Calculated properties

HSE06+D3 gives BaNd2ZnO5 [No. 140] a high-frequency dielectric constant of 4.19. PBEsol predicts that InI [No. 63] (using the r2SCAN-rVV10 relaxed structure) (remark: on the structure from r²SCAN+rVV10) has a high-frequency dielectric constant of 10.2. Measurements on it find an electronic permittivity of 7.7. PBE+D3 gives layered perovskite La2Ti2O7 [No. 4] a high-frequency dielectric constant of 5.63. PBEsol predicts that ceria (CeO2) (at the r2SCAN geometry) (remark: on the structure from r²SCAN) has a high-frequency dielectric constant of 7.86. Experimentally, CeO2 (Fm-3m) has an electronic permittivity of 5.31 (fluorite). r2SCAN gives orthorhombic I (at the r2SCAN+D4 geometry) a high-frequency dielectric constant of 9.90. r²SCAN+rVV10 with independent particles and r²SCAN+rVV10's gap gives TlCl [Pm-3m] (on the r2SCAN+rVV10 structure) a high-frequency dielectric constant of 5.48. Measurements on TlCl (Pm-3m) find an electronic permittivity of 5 (square of refractive index, labelled sodium D line). PBE+D3 gives LiH [No. 225] a high-frequency dielectric constant of 4.56. In the lab, it shows an electronic permittivity of 3.6 (table mostly at 300 K). HSE06 predicts that CaGa2O4 [No. 33] has a high-frequency dielectric constant of 3.11. RPBE predicts that NiO [Fm-3m] has a high-frequency dielectric constant of 14.9. Measurements on NiO (Fm-3m) find an electronic permittivity of 5.4. r2SCAN gives 2H-SnS2 [P-3m1] a high-frequency dielectric constant of 6.13. As measured, it has an electronic permittivity of 5.7 (along c). PBEsol+U gives T′-Nd2CuO4 [No. 139] (remark: on the crystal relaxed again in that, with a U of 7 eV on Cu) a high-frequency dielectric constant of 6.93. revPBE predicts that montebrasite (LiAl(PO4)(OH)) has a high-frequency dielectric constant of 2.72. revPBE+D3 predicts that ZnWO4 [No. 13] has a high-frequency dielectric constant of 5.23. LDA predicts that Cs2W3O9(TeO3) [No. 173] has a high-frequency dielectric constant of 4.78. HSE06 gives α-TeO2 [No. 92] a high-frequency dielectric constant of 4.55. Experimentally, it has an electronic permittivity of 5.38 (alpha, tetragonal paratellurite, single crystal, along c, 300 K, FT-IR reflectance). BLYP gives BaTe4O9 [No. 15] a high-frequency dielectric constant of 4.08. PBE+U predicts that Na2WO4 [Fd-3m] has a high-frequency dielectric constant of 2.80. r²SCAN with spin-orbit coupling, by independent particles and with the shift to HSE06's gap gives rutile SnO2 (at the r2SCAN geometry) a high-frequency dielectric constant of 3.75. Measurements on it find an electronic permittivity of 4.05 (average over crystal directions). HSE06 predicts that scheelite LiGdF4 (using the r2SCAN-rVV10 relaxed structure) (remark: on the structure from r²SCAN+rVV10) has a high-frequency dielectric constant of 2.24. BLYP predicts that NaBrO3 [No. 198] has a high-frequency dielectric constant of 2.68. PBE+D3 predicts that c-BN has a high-frequency dielectric constant of 4.60. As measured, BN (F-43m) has an electronic permittivity of 4.5 (cubic, 300 K). HSE06 gives LiCuVO4 [Imma] (on the r2SCAN+D4 structure) (remark: on the structure from r²SCAN+D4) a high-frequency dielectric constant of 4.26. PBE0 gives CsCl-type CsBr a high-frequency dielectric constant of 2.80. As measured, it has an electronic permittivity of 2.78. r²SCAN+U with independent particles and HSE06's gap gives perovskite KCoF3 (DFT+U geometry obtained with the r2SCAN functional) a high-frequency dielectric constant of 2.25. Measurements on it find an electronic permittivity of 2.25 (cubic perovskite).